Ba$_3$YFe$_2$O$_9$ (P3m1) by r2SCAN+U -> bulk modulus B 119 GPa
Zr$_4$GaC$_2$Sb (P$\bar{6}$m2) by DFT (r2SCAN) -> bulk modulus B 137 GPa
silver bismuth ditelluride (R$\bar{3}$m) by r2SCAN+rVV10 -> bulk modulus B 56 GPa
CaCo$_2$(P$_2$O$_7$)$_2$ (P1) by r2SCAN+U -> bulk modulus B 84 GPa
CsK2Au3Bi2 (R-3m) by r2SCAN+rVV10 -> bulk modulus B 23 GPa
ordered Ga$_{0.25}$Al$_{0.75}$ (Pmmm) by DFT (r2SCAN) -> bulk modulus B 83 GPa
C26H30Cl2F2N4O2Pd (P-1) by r2SCAN+rVV10 -> bulk modulus B 13 GPa
Y4Te2SeS4 (C2/m) by r2SCAN+rVV10 -> bulk modulus B 60 GPa
ordered Sn$_{0.25}$Ge$_{0.75}$Te (Pmmm) by r2SCAN+rVV10 -> bulk modulus B 51 GPa [measured: Sn0.25Ge0.75Te (alloy, R3m): bulk modulus = 34 GPa (resonant ultrasound spectroscopy at room temperature)]
ullmannite-type PdSbS by DFT (r2SCAN) -> bulk modulus B 95 GPa
ZrNiSb (Pnma) by DFT (r2SCAN) -> bulk modulus B 145 GPa
Sc2ZrIn (P4/mmm) by DFT (r2SCAN) -> bulk modulus B 75 GPa
ScHfZrIn (P4/nmm) by DFT (r2SCAN) -> bulk modulus B 88 GPa
ScIrIn (P$\bar{6}$2m) by DFT (r2SCAN) -> bulk modulus B 135 GPa
Ca$_5$PdO$_6$ (C2/m) by DFT (r2SCAN) -> bulk modulus B 124 GPa
Mg$_6$Pd$_7$Al$_{16}$ (Fm$\bar{3}$m) by DFT (r2SCAN) -> bulk modulus B 110 GPa
CdSn$_2$F$_6$·6H$_2$O (P$\bar{1}$) by r2SCAN+rVV10 -> bulk modulus B 16 GPa
Ta$_4$W$_3$ (Cm) by DFT (r2SCAN) -> bulk modulus B 246 GPa
Nb2Co3Ru3 (Pmmm) by DFT (r2SCAN) -> bulk modulus B 218 GPa
BaAuO$_2$ (C2/m) by DFT (r2SCAN) -> bulk modulus B 82 GPa
Ba$_3$In$_2$WO$_9$ (P$\bar{3}$m1) by DFT (r2SCAN) -> bulk modulus B 142 GPa
Ca$_4$N$_2$S (Cmcm) by DFT (r2SCAN) -> bulk modulus B 72 GPa
C$_{20}$H$_{20}$N$_6$NiO$_{10}$ (P$\bar{1}$) by r2SCAN+rVV10 -> bulk modulus B 21 GPa
Sr2V2O7 (P-1) by DFT (r2SCAN) -> bulk modulus B 76 GPa